PBE run on rhombohedral KO3Br (#160) finished: cell length a = 6.049 Å, ρ = 2.987 g/cc, nearest-neighbor distance averaged over all atoms = 1.930 Å, shortest Br–neighbor distance in the first coordination shell = 1.691 Å, longest center-to-vertex distance in the Br coordination polyhedron = 1.691 Å [expt.: a = 6.01, c = 8.162 Å (295 K, powder X-ray diffraction), density 3.25 g/cm³]
rev-vdW-DF2 run on hexagonal In2PI (#187), at p = 2 GPa finished: cell length a = 4.124 Å, c-axis lattice parameter = 18.39 Å, ρ = 4.751 g/cc, nearest-neighbor distance averaged over all atoms = 2.788 Å, shortest I–neighbor distance in the first coordination shell = 3.102 Å, longest center-to-vertex distance in the I coordination polyhedron = 3.102 Å
PBE+U run on Mn2Zn2OF6 (Fd-3m) finished: cell length a = 10.32 Å
PBE+D3(BJ) run on Sb4As3I3 (C2/m), -2% biaxial strain in the (001) plane finished: cell length a = 20.84 Å, unit-cell parameter b = 3.942 Å, c-axis lattice parameter = 7.109 Å, ρ = 6.214 g/cc, nearest-neighbor distance averaged over all atoms = 2.797 Å, shortest Sb–neighbor distance in the first coordination shell = 2.779 Å
PBEsol run on monoclinic PtPdNi2Si4 (#6) finished: cell length a = 5.357 Å, unit-cell parameter b = 3.436 Å, c-axis lattice parameter = 5.803 Å, ρ = 8.258 g/cc, nearest-neighbor distance averaged over all atoms = 2.339 Å, β (conventional cell) = 90.03 deg
PBEsol run on rhombohedral InGaO3 (#148), (0001) plane strained biaxially by +2.4% finished: cell length a = 5.368 Å, c-axis lattice parameter = 13.83 Å, ρ = 6.714 g/cc, nearest-neighbor distance averaged over all atoms = 2.014 Å, shortest Ga–neighbor distance in the first coordination shell = 1.984 Å, longest center-to-vertex distance in the Ga coordination polyhedron = 2.099 Å
r2SCAN run on orthorhombic Sn2GeSi2 (#44) finished: cell length a = 4.152 Å, unit-cell parameter b = 4.206 Å, c-axis lattice parameter = 29.91 Å, ρ = 4.657 g/cc, nearest-neighbor distance averaged over all atoms = 2.510 Å, shortest Sn–neighbor distance in the first coordination shell = 2.585 Å
PBE run on TiNb2N3 (C2/m), C2/m order finished: cell length a = 5.344 Å, unit-cell parameter b = 9.242 Å, c-axis lattice parameter = 5.351 Å, ρ = 7.336 g/cc, nearest-neighbor distance averaged over all atoms = 2.144 Å, β (conventional cell) = 109.2 deg
r2SCAN run on monoclinic In2GaAlO6 (#8), (001) plane strained biaxially by -2% finished: cell length a = 11.89 Å, unit-cell parameter b = 3.061 Å, c-axis lattice parameter = 6.486 Å, ρ = 6.154 g/cc, nearest-neighbor distance averaged over all atoms = 1.926 Å, shortest In–neighbor distance in the first coordination shell = 1.975 Å
PBEsol run on trigonal InGa2Sb2As (#156), (11-20) plane strained biaxially by +0.5% finished: cell length a = 4.328 Å, c-axis lattice parameter = 10.69 Å, ρ = 5.509 g/cc, nearest-neighbor distance averaged over all atoms = 2.623 Å, shortest In–neighbor distance in the first coordination shell = 2.636 Å, longest center-to-vertex distance in the In coordination polyhedron = 2.746 Å
PBE run on trigonal Ga5AlN5P (#156), (0001) plane strained biaxially by +3% finished: cell length a = 3.398 Å, c-axis lattice parameter = 16.19 Å, ρ = 4.888 g/cc, nearest-neighbor distance averaged over all atoms = 2.011 Å, shortest N–neighbor distance in the first coordination shell = 1.973 Å, longest center-to-vertex distance in the N coordination polyhedron = 2.047 Å
PBE run on rhombohedral Cu3TeS3Cl (#160), (0001) plane strained biaxially by -1.6% finished: cell length a = 7.319 Å, c-axis lattice parameter = 10.45 Å, ρ = 4.622 g/cc, nearest-neighbor distance averaged over all atoms = 2.325 Å, shortest S–neighbor distance in the first coordination shell = 2.287 Å, longest center-to-vertex distance in the S coordination polyhedron = 2.428 Å [expt.: unstrained Cu3TeS3Cl (R3m): a = 7.35, c = 10.387 Å (diffraction)]
PBE run on Co2SSb2O (Pm), +1.5% biaxial strain in the (010) plane finished: cell length a = 4.771 Å, unit-cell parameter b = 3.522 Å, c-axis lattice parameter = 5.807 Å, ρ = 6.969 g/cc, nearest-neighbor distance averaged over all atoms = 2.231 Å, shortest S–neighbor distance in the first coordination shell = 2.235 Å
PBEsol run on monoclinic BaSnN2C2S2Cl2 (#6), (001) plane strained biaxially by +1.6% finished: cell length a = 5.871 Å, unit-cell parameter b = 4.411 Å, c-axis lattice parameter = 8.436 Å, ρ = 3.421 g/cc, nearest-neighbor distance averaged over all atoms = 1.906 Å, shortest Sn–neighbor distance in the first coordination shell = 2.605 Å
r²SCAN+D3(BJ) run on monoclinic In8TeSSe6 (#8) finished: cell length a = 34.69 Å, unit-cell parameter b = 4.043 Å, c-axis lattice parameter = 6.991 Å, ρ = 5.365 g/cc, nearest-neighbor distance averaged over all atoms = 2.636 Å, β (conventional cell) = 101.6 deg
PBEsol run on orthorhombic CsGaOSe (#25), at p = 4 GPa finished: cell length a = 3.314 Å, unit-cell parameter b = 3.831 Å, c-axis lattice parameter = 7.228 Å, ρ = 5.386 g/cc, nearest-neighbor distance averaged over all atoms = 2.243 Å, shortest O–neighbor distance in the first coordination shell = 1.922 Å
PBEsol run on monoclinic Cr2TiS4 (#12) finished: cell length a = 12.56 Å, unit-cell parameter b = 3.375 Å, c-axis lattice parameter = 5.983 Å, ρ = 4.161 g/cc, nearest-neighbor distance averaged over all atoms = 2.358 Å, β (conventional cell) = 118.1 deg
rev-vdW-DF2 run on trigonal Mo2SSe3 (#156), (0001) plane strained biaxially by +3% finished: cell length a = 3.365 Å, c-axis lattice parameter = 12.67 Å, ρ = 6.157 g/cc, nearest-neighbor distance averaged over all atoms = 2.520 Å, shortest Mo–neighbor distance in the first coordination shell = 2.450 Å, longest center-to-vertex distance in the Mo coordination polyhedron = 2.562 Å
PBEsol run on orthorhombic Mg2ZnO3 (#71), (010) plane strained biaxially by -2.4% finished: cell length a = 2.925 Å, unit-cell parameter b = 4.316 Å, c-axis lattice parameter = 8.754 Å, ρ = 4.869 g/cc, nearest-neighbor distance averaged over all atoms = 2.058 Å, shortest Zn–neighbor distance in the first coordination shell = 2.090 Å
rev-vdW-DF2 run on monoclinic WMoO6 (#11), -1.6% uniaxial strain parallel to [010] finished: cell length a = 3.856 Å, unit-cell parameter b = 3.678 Å, c-axis lattice parameter = 14.39 Å, ρ = 6.112 g/cc, nearest-neighbor distance averaged over all atoms = 1.782 Å, shortest W–neighbor distance in the first coordination shell = 1.708 Å
r2SCAN run on cubic trivanadium silicide, (111) plane strained biaxially by -0.5% finished: cell length a = 4.671 Å, ρ = 5.896 g/cc, nearest-neighbor distance averaged over all atoms = 2.404 Å, shortest Si–neighbor distance in the first coordination shell = 2.611 Å, longest center-to-vertex distance in the Si coordination polyhedron = 2.611 Å, perpendicular strain ε⊥ along the (111) normal = 0.566 % [expt.: unstrained V3Si (Pm-3n): a = 4.712 Å, density 5.74 g/cm³ (specific gravity)]
PBEsol run on Sr2ZrNbO6 (Amm2), at 2 GPa finished: cell length a = 8.125 Å, unit-cell parameter b = 5.743 Å, c-axis lattice parameter = 5.743 Å, ρ = 5.642 g/cc, nearest-neighbor distance averaged over all atoms = 2.182 Å, avg. NN distance at the Nb site (6 neighbors) = 2.016 Å
r2SCAN run on tetragonal Ga3SbS4 (#139), (001) plane strained biaxially by -1.5% finished: cell length a = 5.348 Å, c-axis lattice parameter = 10.85 Å, ρ = 4.915 g/cc, nearest-neighbor distance averaged over all atoms = 2.670 Å, shortest S–neighbor distance in the first coordination shell = 2.664 Å, longest center-to-vertex distance in the S coordination polyhedron = 2.760 Å
PBE+U run on RbK3V2O6 (P63/mcm) finished: cell length a = 5.719 Å, c-axis lattice parameter = 12.41 Å